Calculated properties

Crystal & Space group & Theory & Volume per atom [Å^3/atom] & experiment \\
\hline
Sr6Bi2Mg2Te5 & R-3m & r²SCAN+rVV10 & 35.3 & - \\
Y2MnRh5B2 & #127 & r2SCAN & 14.3 & - \\
Tl2TiF6 & #164 & r²SCAN+U+rVV10 & 15.6 & - \\
kesterite CZTS & - & r2SCAN & 19.8 & volume 20.02 Å³/atom (293 K, diffraction) \\
SrMn3(P2O7)2 & P21/c & r²SCAN+U & 12.3 & volume 12.17 Å³/atom (293 K, diffraction) \\
Al3TiN4 & #31 & r2SCAN & 11.0 & - \\
Pt8Be & #139 & r2SCAN & 14.7 & - \\
Au2TiWO6 & #5 & r²SCAN+U & 14.8 & - \\
Ag3CuIn2(SO4)6 & #2 & r²SCANh & 13.0 & - \\
Ba5Sc2NbO9Br2 & #99 & r²SCAN+rVV10 & 17.8 & - \\
Cs4PtTe & #31 & r²SCAN+rVV10 & 44.4 & - \\
Zn3V2O8 (zinc orthovanadate) & #166 & r2SCAN & 11.0 & - \\
Zr15O29(TeO3) & #1 & r2SCAN & 11.9 & - \\
CaFeO4 (calcium ferrate(VI)) & #141 & r2SCAN & 13.5 & - \\
rhombohedral C60 polymer (carbon) & - & HSE06+D3 & 9.8 & volume 9.95 Å³/atom (diffraction) \\
InS (indium monosulfide) & #194 & r²SCAN+rVV10 & 26.4 & InS (Pnnm): volume 23.29 Å³/atom (diffraction) \\